First-principles data

Crystal & Symmetry & Case & Method & Calculated Eg [eV] & experiment \\
\hline
potassium phosphide & P63/mmc, no. 194 & - & HSE & 0.83 & - \\
Li2KI3 & P-4m2, no. 115 & at 4 GPa & DD-RSH-CAM+SOC & 5.86 & - \\
K2CdSnS4 & I-42m, no. 121 & at 6 GPa & DSH & 4.07 & K2CdSnS4 (monoclinic) at ambient pressure: band gap 2.2 eV \\
Ca3As2 & P-3m1 & - & PBE0 & 2.05 & - \\
LiCuH & P4/mmm, no. 123 & constrained to the LiPdH lattice & HSE & 0.00 & - \\
LiBaSb & P-6m2, no. 187 & - & WC & 0.59 & - \\
CsNa2BiBr6 & R3, no. 146 & (0001) plane strained biaxially by -1.2% & HSE & 4.49 & - \\
Ag2ZnSiS2Se2 & Fmm2 & on the lattice of Ag2CdSiS2Se2 & HSE & 1.38 & - \\
ordered Mg0.5Zn0.5Se & P-4m2, no. 115 & at 4 GPa & HSE & 3.16 & - \\
BaCa3O4 & P4/mmm & - & CAM-B3LYP+SOC & 6.40 & - \\
BaZnGa & P-6m2, no. 187 & - & HISS & 0.00 & - \\
Pb3SnO6 & R-3, no. 148 & under uniaxial strain of +2% in the [11-20] direction, other dimensions fixed & r²SCAN & 1.05 & - \\
Pb2ZnO2I2 & C2/m, no. 12 & constrained to the Pb2CdO2I2 lattice & DFT-LDA & 2.07 & - \\
stannite Cu2HgSiTe4 & I-42m & - & HSE12 & 1.17 & - \\
YAg5 & F-43m, no. 216 & - & r²SCAN & 0.00 & - \\
anti-NiAs-type niobium mononitride & - & under uniaxial strain of +1.6% in the [0001] direction, other dimensions fixed & HSE12 & 0.00 & unstrained NbN (Fm-3m): band gap 0 eV (a metal, no gap) \\